Calculated properties

Task: estimate the LAK result for AlGaIn2O6 (space group P-6m2) (+1% biaxial strain parallel to (0001)).
Answer: calculated smallest direct gap 2.998 eV

Q: What does GW (G0W0 from PBE) give for ordered Ge0.75Si0.25 (space group P-4m2) (-2% biaxial strain parallel to (100)) (remark: doubtful: the step to a band edge, which was taken from another method's bands, may not hold here)?
A: The calculated smallest direct gap is 0.607 eV.

As measured, AlN (F-43m) has a smallest direct gap of 5.93 eV (film, spectroscopic ellipsometry).
Task: estimate the HSE06 result for AlN (space group Fm-3m).
Answer: calculated smallest direct gap 6.915 eV

Q: What does r²SCAN give for Ge8S2Se5Te (space group Pm) (uniaxial [100] strain of +1%)?
A: The calculated smallest direct gap is 0.894 eV.

Experimentally, unstrained AlSb (F-43m) has a smallest direct gap of 2.3 eV.
Q: What does HSE06@PBE give for aluminum antimonide (space group F-43m) (+3% biaxial strain parallel to (111))?
A: The calculated smallest direct gap is 1.545 eV.

Task: estimate the HSE06@PBE result for CdSnO2 (space group Pm).
Answer: calculated smallest direct gap 1.247 eV

Task: estimate the vdW-DF-C09 result for Pb2SnS3 (space group P-3m1) (remark: doubtful: the gap is so narrow that the bands may be crossed or inverted).
Answer: calculated smallest direct gap 0.140 eV

Task: estimate the LDA result for SnPbSTe (space group Amm2).
Answer: calculated smallest direct gap 0.505 eV

Q: What does HSE06@PBE give for Al2Ga2InYAs6 (space group Cm)?
A: The calculated smallest direct gap is 1.299 eV.

Q: What does PBE give for GaAl2AsSb2 (space group P3m1) (-2.25% biaxial strain in the (0001) plane, other dimensions held)?
A: The calculated smallest direct gap is 0.207 eV.

Q: What does HSE06@PBE give for carbon dioxide (space group C2/c)?
A: The calculated smallest direct gap is 9.447 eV.

Task: estimate the LDA result for cesium silver indium chloride double perovskite (space group Fm-3m) (uniaxial [111] strain of +1%).
Answer: calculated smallest direct gap 0.646 eV

As measured, ZnS (zincblende, F-43m) has a band gap of 3.68 eV (300 K).
Task: estimate the HSE06 result for 18R-zinc sulfide (initialized in form 1 of R3m).
Answer: calculated smallest direct gap 3.267 eV

Experimentally, MgO (rock-salt, Fm-3m) has a band gap of 7.8 eV (approximate).
Q: What does LDA give for magnesium oxide (space group F-43m)?
A: The calculated smallest direct gap is 3.723 eV.

Q: What does HSE06@PBE give for Al8In2P5Sb5 (space group Cm) (+4.5% strain along the [010] axis, no transverse cell relaxation)?
A: The calculated smallest direct gap is 1.286 eV.

Q: What does PBE give for CsLiCrO4 (space group F-43m) (+1.5% biaxial strain in the (111) plane)?
A: The calculated smallest direct gap is 2.912 eV.

Task: estimate the PBE0 result for ordered Sc0.5Al0.5N (space group R-3m).
Answer: calculated smallest direct gap 3.450 eV

Task: estimate the PBE result for CdZn3S2Te2 (space group Cmm2).
Answer: calculated smallest direct gap 0.719 eV

Measurements on Bi2Te3 (R-3m) find a smallest direct gap of 0.18 eV.
Task: estimate the LDA result for bismuth telluride (space group R-3m).
Answer: calculated smallest direct gap 0.182 eV

Task: estimate the PBE0@PBE result for Ge3SiO8 (space group P2) (-1% biaxial strain in the (001) plane).
Answer: calculated smallest direct gap 5.426 eV

In the lab, InSe (P63/mmc) shows a band gap of 1.34 eV (as the energy of the lowest free exciton, at 17 K, by optical absorption, on a single crystal).
Q: What does HSE06 give for beta-indium monoselenide (space group P6_3/mmc) (initialized in the P63/mmc phase)?
A: The calculated smallest direct gap is 1.114 eV.

Q: What does LDA give for Pb5Ge3O8 (space group Cm) (-3% biaxial (010) strain at constant perpendicular cell length)?
A: The calculated smallest direct gap is 0.678 eV.

Q: What does r2SCAN0 give for ordered Mg0.75Zn0.25S (space group Pm-3m) (remark: doubtful: the step to a band edge, which was taken from another method's bands, may not hold here)?
A: The calculated smallest direct gap is 2.447 eV.

Q: What does r2SCAN+rVV10 give for GaIn2As3 (space group I-4m2) (-2.4% biaxial (001) strain at constant perpendicular cell length)?
A: The calculated smallest direct gap is 0.201 eV.

When GaSe (P63/mmc) is measured, the smallest direct gap is 1.97 eV (powder, diffuse reflectance).
Q: What does HSE06@PBE give for β-gallium selenide (space group P6_3/mmc)?
A: The calculated smallest direct gap is 1.599 eV.

Task: estimate the PBE result for Cs2SiF6 (space group Fm-3m).
Answer: calculated smallest direct gap 6.860 eV

When MgZnO2 (alloy, P63mc) is measured, the band gap is 4.5 eV (film).
Q: What does PBE give for MgZnO2 (space group R3m) (+2.4% biaxial strain in the (0001) plane, other dimensions held)?
A: The calculated smallest direct gap is 1.417 eV.

Q: What does rVV10 give for GeBi3InTe7 (space group P3m1) (at a pressure of 3 GPa) (remark: doubtful: the gap is so narrow that the bands may be crossed or inverted)?
A: The calculated smallest direct gap is 0.480 eV.

Q: What does rev-vdW-DF2 give for Mo3WSe2Te6 (space group P3m1) (uniaxial [0001] strain of -0.75%)?
A: The calculated smallest direct gap is 0.863 eV.

Task: estimate the HSE06 result for Al2GaInN4 (space group P-42m) (at a pressure of 2.5 GPa).
Answer: calculated smallest direct gap 3.064 eV

Q: What does PBEsol give for Sc6InN7 (space group R-3m)?
A: The calculated smallest direct gap is 1.068 eV.

Q: What does vdW-DF-cx give for ScLaSi2O7 (space group C2)?
A: The calculated smallest direct gap is 4.926 eV.